| Compound | Symmetry | System | Method | Mean atomic volume [Å^3/atom] | experimental value |
|---|---|---|---|---|---|
| CsCo2P2 | I4/mmm | +1.6% uniaxial strain along [001] | GAM | 20.6 | - |
| Rb2IBrF2 | Cmcm | - | PET-MAD-S 1.6 (machine-learned potential) | 28.4 | - |
| dhcp palladium | P6_3/mmc | -0.8% strain applied along the [11-20] axis | MEAM (force field) | 14.7 | unstrained Pd (Fm-3m): volume = 14.71 Å³/atom (diffraction) |
| BiMoN3 | Pmc2_1 | - | r²SCANh | 14.2 | - |